Computed values

1. SnSi2Ge3 (space group I-4m2), uniaxial strain ε = +2% along [001]: WC V/N 23.8 Å³ per atom
2. Ca2AuCu (space group Amm2): GGA-PBEsol computed bandgap 0.00 eV
3. Ag2Ga2STe3 (space group C2), 3 GPa: HSE06 hybrid DFT computed bandgap 1.57 eV
4. PbBe7S5Se3 (space group P3m1): r2SCAN meta-GGA (remark: doubtful: differences from other cells or methods may come from unequal k-meshes, smearings or other settings; without LO-TO splitting) highest phonon wavenumber at q = 0 (without LO–TO splitting) 602 cm⁻¹
5. Sc3Ru2Cd (space group P4/mmm): HSE06 hybrid DFT computed bandgap 0.00 eV
6. ZrTiNbGa (space group Cmm2): GGA-PBEsol V/N 17.6 Å³ per atom
7. Cd4Hg2S4TeSe (space group P1), +1.5% biaxial strain parallel to (001): Stillinger-Weber (force field) V/N 27.3 Å³ per atom
8. Zn2HgBiI3 (space group Pm): r2SCAN+SOC formation energy from the elements -0.42 eV atom⁻¹
9. TiRuRhMg (space group F-43m): r2SCAN-L V/N 14.6 Å³ per atom
10. MoGeSi (space group F222): SevenNet-l3i5 (machine-learned potential) (remark: without LO-TO splitting) highest phonon wavenumber at q = 0 (without LO–TO splitting) 324 cm⁻¹
11. CuGaSn2O6 (space group R3): MS-PBEl formation energy from the elements -1.29 eV atom⁻¹
12. Cd3Mg2SeTe4 (space group R3m): DFT-LDA computed bandgap 0.82 eV
13. Mg3PdZn2 (space group P4/mmm): HSE06 hybrid DFT average DOS within approximately ±0.2 eV of the Fermi level 0.269 states/eV per atom
14. Mg6GaAl (space group P4/mmm): r2SCAN meta-GGA unit-cell parameter a 4.336 Å, lattice parameter c 8.674 Å, density ρ 2.470 g/cm3, mean NN distance 3.059 Å
15. gamma'-molybdenum monocarbide (space group P6_3/mmc), 12 GPa: HISS computed bandgap 0.00 eV [experimental value: MoC (NaCl type, Fm-3m) at ambient pressure: band gap 0 eV (a metal, no gap)]
16. MgZn3SSe3 (space group P3m1): SCAN+rVV10 V/N 22.4 Å³ per atom
17. CoGaSn (space group F-43m): GGA-PBEsol formation energy from the elements -0.16 eV atom⁻¹
18. Hf2TaSn (space group Cmcm): r2SCAN meta-GGA (remark: without LO-TO splitting) highest phonon wavenumber at q = 0 (without LO–TO splitting) 200 cm⁻¹
19. BaSr2Mg (space group Fm-3m): r2SCAN meta-GGA free-carrier plasma energy averaged over all directions 2.250 eV, ρ × λ (directional average) 44.96 10⁻¹⁶ Ω m²
20. La4Mg3Ga (space group R-3m), uniaxial strain ε = +1.5% along [1-100]: r2SCAN meta-GGA average DOS within approximately ±0.2 eV of the Fermi level 1.067 states/eV per atom, strain energy Es 1.229 meV/atom, tension-positive uniaxial stress 0.805 GPa
21. magnesium boron nitride (Mg3BN3) (space group P4/mmm): GGA-PBEsol (remark: without LO-TO splitting) highest phonon wavenumber at q = 0 (without LO–TO splitting) 1740 cm⁻¹
22. PtPd2Mg (space group P4/mmm): r2SCAN meta-GGA computed bandgap 0.00 eV
23. NaNbN2 (space group R-3m): GGA-PBEsol lowest Γ-point phonon frequency excluding acoustic modes (imaginary reported as negative) -89.08 cm⁻¹
24. Ge3TiO8 (space group Pmmm): GGA-PBEsol bulk modulus 227 GPa
25. A15 Ta3Sn, -1.2% biaxial strain parallel to (001): vdW-DF3-opt1 V/N 18.1 Å³ per atom [experimental value: unstrained Ta3Sn (Pm-3n): volume 18.36 Å³/atom (diffraction)]
26. MgZrRuAu (space group P4mm): GGA-PBEsol ρ × λ (directional average) 12.57 10⁻¹⁶ Ω m², bulk resistivity × MFP, basal plane 16.11 10⁻¹⁶ Ω m², (ρλ)_c 8.733 10⁻¹⁶ Ω m², VRH Poisson's ratio 0.337, polycrystalline longitudinal elastic wave velocity vl 4.336 km s⁻¹, polycrystalline shear wave velocity 2.149 km s⁻¹
27. Ag2Sn3 (space group P-3m1): vdW-DF2 V/N 29.1 Å³ per atom
28. ScInN2 (space group R-3m), +2.4% biaxial strain parallel to (0001): HSE06 hybrid DFT computed Eg (direct) 3.174 eV
29. white tin (tin), +1.6% biaxial strain parallel to (100): HSE06 hybrid DFT (remark: without LO-TO splitting) highest phonon wavenumber at q = 0 (without LO–TO splitting) 130 cm⁻¹ [experimental value: unstrained Sn (β-Sn, I41/amd): highest zone-centre phonon 132.5 cm⁻¹ (Γ5 mode, neutron scattering)]
30. PbSnSe2 (space group P4/mmm), +0.8% biaxial strain parallel to (001): DFT-LDA (remark: without LO-TO splitting) highest phonon wavenumber at q = 0 (without LO–TO splitting) 107 cm⁻¹
31. Cs2AgCl7 (space group I4/mmm): AM05 electron band mass 0.52 m₀
32. MoPt4 (space group I4/m): PET-OMat-S (machine-learned potential) formation energy from the elements -0.30 eV atom⁻¹